Simulation summary

InBeZnCuSe4 in No. 82; r²SCAN+rVV10; calculated least direct gap 1.15 eV
chalcopyrite CdSnP2 in I-42d; HSE06+D3; calculated least direct gap 1.38 eV; density 4.97 g/cm³; energy above competing phases -31 meV/atom; vs measured: band gap = 1.17 eV (chalcopyrite, 298 K, direct), density = 4.85 g/cm³ (chalcopyrite, 298 K, X-ray)
RhSr2O3 in No. 71; r²SCAN with the gap of HSE06, with independent particles; film's extinction coefficient k at 193 nm 0.47; film's refractive index n at 193 nm 2.03; thickness for an optical density of 3 at 193 nm 221 nm
ScTe5(1-10) slab in No. 2; r2SCAN meta-GGA; surface energy 0.09 J/m²
Sn4SbTe3 in I4/mmm; r²SCAN, for the best-conducting or the mean polarisation (remark: above a zero of ε1 at 0.86 eV that is too damped to count); energy of the lowest plasmon for the best-conducting or the mean polarisation 14.77 eV
CaC2-type barium peroxide; DD-r²SCANH with spin-orbit coupling; calculated band gap 5.27 eV
CrNb4Si3(211) slab in No. 140, nonmagnetic calculation; DFT (PBEsol); work function 3.77 eV
SnZr8 in No. 139; r2SCAN meta-GGA; shear modulus 40 GPa; Young's modulus 107 GPa
lambda-praseodymium borate; HSE06 hybrid DFT (remark: 4f levels left out); calculated band gap 6.34 eV
Bi2YO4I in No. 123; r²SCAN+rVV10; shear modulus 45 GPa; Young's modulus 112 GPa
GaAl2Sb3 in Cc; r²SCANh; formation energy -0.29 eV per atom
CuHg2AlS4 in I-4; an optimally tuned hybrid (PBE-based); tuned share of exact exchange at short range 26.4 %; spread of the Wannier function that it's tuned on 2.37 Å²
AgErS2 in No. 109; HSE06+D3; density 6.86 g/cm³; energy above competing phases 16 meV/atom
Y3Bi2Te in P-3m1; r²SCAN+rVV10; ratio of the second-greatest to the greatest of the three principal plasma energies 1; share of sunlight that a flat surface absorbs 61 %; transmittance of daylight through a film 10 nm thick 36 %; plasmonic quality −ε1/ε2 at 1550 nm 2.71; reflectance at 1550 nm 82 %; contrast of the reflectance between polarisations at 1550 nm 2 points
AgSe in No. 12; optB86b-vdW; formation energy 0.04 eV per atom
Cu3MgFe2O8 in R-3m; r²SCAN+U; magnetic moment 0.36 μB per atom
SrReN3 in P21/c; r²SCAN+rVV10; volume 15.8 Å³ per atom
MgGeTeO6 in No. 102; r2SCAN meta-GGA; shear modulus 118 GPa; Young's modulus 296 GPa
Al2InAs3 in No. 156; r²SCANh; electronic permittivity 8.78; lowest optical vibration at Γ 53 cm⁻¹; highest vibration at Γ, with the longitudinal shift 392 cm⁻¹
In3LiSb2Te2 in No. 115; HSE06 hybrid DFT; calculated band gap 0.92 eV
ZnNdAsO in No. 129; HSE06 hybrid DFT (remark: 4f moments left out); magnetic moment 0.00 μB per atom
MgTa2O6 in P42/mnm; G0W0 with the Bethe-Salpeter equation (from r²SCAN); calculated optical gap by G0W0 and the Bethe-Salpeter equation 4.30 eV; energy of the lowest direct exciton by G0W0 and the Bethe-Salpeter equation 4.35 eV; calculated binding energy of the exciton that the optical gap counts 0.55 eV; vs measured: band gap = 4.28 eV (absorption edge in optical transmission)
IrMg4Ca(021) slab in No. 63; r2SCAN meta-GGA; work function 2.91 eV
IrBiBa2O6(100) slab in No. 148; r2SCAN meta-GGA; ionization energy 3.05 eV